When rutile hafnia is calculated with PBEsol (remark: doubtful: it includes the strain energy of another functional's geometry), the ΔHf is -3.6 eV per atom. Experiment gives HfO2 (phase not stated) a formation enthalpy of -1145 kJ/mol (298 K).

We ran LDA on monoclinic LiBiCl₄ [C2/m] and found that its ΔHf is -1.5 eV per atom.

When orthorhombic GaAlSbAs [I2₁2₁2₁] is calculated with PET-MAD-S 1.6 (machine-learned potential), the ΔHf is -0.4 eV per atom.

We ran PBE on Ti4VCN4 [Immm] (remark: doubtful: it includes the strain energy of another functional's geometry) and found that its ΔHf is -1.4 eV per atom.

We ran PET-MAD-S 1.6+D3(BJ) (machine-learned potential) on monoclinic In₄Te₂SeS [Cm] and found that its ΔHf is -0.6 eV per atom.

When rhombohedral TaNbC₂ [R3̄m] is calculated with r2SCAN (remark: doubtful: it includes the strain energy of another functional's geometry), the ΔHf is -0.7 eV per atom.

When tetragonal TiNbCN [P4/mmm] is calculated with PBE (remark: doubtful: it includes the strain energy of another functional's geometry), the ΔHf is -1.2 eV per atom.

We ran PBE on tetragonal Mg₄Cd₂P₂ICl₅ [I4/mmm] and found that its ΔHf is -1.0 eV per atom.

When orthorhombic zinc indium selenide [Aem2] is calculated with PBEsol, the ΔHf is -0.6 eV per atom.

When orthorhombic calcium fluoride [Pmc2₁] is calculated with PBEsol, the ΔHf is -3.9 eV per atom. Experimentally, CaF2 (Fm-3m) has a formation enthalpy of -1220 kJ/mol (298 K).

We ran PET-OMat-S (machine-learned potential) on MoB4 [Immm] and found that its ΔHf is -0.1 eV per atom.

When monoclinic Cd₆ZnHg₃Se₂Te₈ [C2] is calculated with PBE (remark: doubtful: it relaxed to a cell whose proportions differ from the given one's by over 8%), the ΔHf is -0.4 eV per atom.

We ran PBEsol on In2NAs [P3m1] and found that its ΔHf is 0.1 eV per atom.

We ran PBE on ilmenite lithium niobate and found that its ΔHf is -2.6 eV per atom. Experiment gives LiNbO3 (rhombohedral, R3c) a formation enthalpy of -1342 kJ/mol (powder, 298 K, oxide melt solution calorimetry with thermochemical cycle).

When Bi3SbSe3Te3 [Cm] is calculated with PBE+D3(BJ), the ΔHf is -0.3 eV per atom.

We ran PBE on CrB-type vanadium monoboride [Cmcm] and found that its ΔHf is -0.8 eV per atom. In experiments on it, the formation enthalpy is -138.49 kJ/mol (298 K).

When Ag2ZnSiSe4 [I-4] is calculated with MACE-MPA-0 (machine-learned potential), the ΔHf is -0.4 eV per atom.

We ran PBE on monoclinic zinc metastannate [C2/m] and found that its ΔHf is -1.5 eV per atom.

We ran PBE on orthorhombic Ni₂InSb [Pmn2₁] and found that its ΔHf is -0.1 eV per atom.

When orthorhombic CsKTe₃ [Cmc2₁] is calculated with PBE+D3 (remark: doubtful: it includes the strain energy of another functional's geometry), the ΔHf is -0.7 eV per atom.

We ran r2SCAN on cubic Ga₃BP₄ [P4̄3m] and found that its ΔHf is -0.4 eV per atom.

We ran r2SCAN on orthorhombic cesium tetrabromoaluminate [Pnma] (remark: doubtful: it includes the strain energy of another functional's geometry) and found that its ΔHf is -1.8 eV per atom.

When orthorhombic Pt₂GeSi [Pmc2₁] is calculated with PET-OMat-S (machine-learned potential), the ΔHf is -0.5 eV per atom.

We ran r2SCAN+rVV10 on monoclinic Ge₄SSe₃ [Pm] and found that its ΔHf is -0.2 eV per atom.